We ran r2SCAN meta-GGA on hexagonal Nb2Zr3Si3B in #193 and found that its atomic volume is 16 Å³/atom.
We ran HSE06+D3 on rhombohedral GaSiSe3 in #148 and found that its atomic volume is 22 Å³/atom.
We ran r2SCAN meta-GGA on TiSi2-type Al2Ru and found that its atomic volume is 14 Å³/atom.
We ran r2SCAN meta-GGA on Li2ZnIn2 in P4/m and found that its atomic volume is 19 Å³/atom.
We ran r2SCAN meta-GGA on tetragonal Ni2LaSi2 in #139 and found that its atomic volume is 16 Å³/atom.
When trigonal BiBaTlCl6 in #143 is calculated with r2SCAN+rVV10, the atomic volume is 28 Å³/atom.
When rhombohedral Bi2Pb5 in #166 is calculated with r2SCAN+rVV10, the atomic volume is 30 Å³/atom.
When hexagonal In2Ca in #194 is calculated with r2SCAN meta-GGA, the atomic volume is 27 Å³/atom.
We ran r2SCAN+rVV10 on hexagonal Mo3KS6 in #189 and found that its atomic volume is 22 Å³/atom.
We ran r2SCAN meta-GGA on monoclinic potassium orthosilicate in #14 and found that its atomic volume is 17 Å³/atom. In the lab, K4SiO4 (P21/c) shows a volume of 17.59 Å³/atom (diffraction).
We ran r2SCAN meta-GGA on KCu4As2 in R-3m and found that its atomic volume is 18 Å³/atom.
When orthorhombic lanthanum monosilicide in #63 is calculated with DFT (PBEsol), the atomic volume is 25 Å³/atom. Experiment gives LaSi (Pnma) a volume of 25.16 Å³/atom (diffraction).
When Pb2GaNbO6 in Amm2 is calculated with r2SCAN meta-GGA, the atomic volume is 13 Å³/atom.
When monoclinic NbSeCl3 in #13 is calculated with r2SCAN+D4, the atomic volume is 25 Å³/atom. In the lab, NbSeCl3 (P2/c) shows a volume of 25.03 Å³/atom (293 K, diffraction).
We ran r2SCAN meta-GGA on rhombohedral Hf4RaS8 in #160 and found that its atomic volume is 28 Å³/atom.
When monoclinic TiZnBaO4 in #9 is calculated with r2SCAN meta-GGA, the atomic volume is 16 Å³/atom.
We ran r2SCAN meta-GGA on cubic PbTlSc6C2 in #225 and found that its atomic volume is 19 Å³/atom.
When Ca5Mg2F12 in P-1 is calculated with r2SCAN meta-GGA, the atomic volume is 15 Å³/atom.
We ran r2SCAN+rVV10 on cubic BiGaLi2 in #225 and found that its atomic volume is 20 Å³/atom.
We ran r2SCAN meta-GGA on cubic Be7B in #225 and found that its atomic volume is 8 Å³/atom.
When hexagonal Bi2PtTi3Zr3 in #189 is calculated with DFT (PBEsol), the atomic volume is 20 Å³/atom.
We ran r2SCAN+rVV10 on monoclinic ordered Cs2Sn0.5Si0.5P2 in #5 and found that its atomic volume is 34 Å³/atom.
When hexagonal cesium auride oxide in #194 is calculated with r2SCAN+rVV10, the atomic volume is 36 Å³/atom. Measurements on it find a volume of 37.49 Å³/atom (diffraction).
We ran r2SCAN meta-GGA on tetragonal MoNb4Sb4 in #87 and found that its atomic volume is 21 Å³/atom.
We ran r2SCAN meta-GGA on orthorhombic PtNa3H3Cl in #47 and found that its atomic volume is 15 Å³/atom.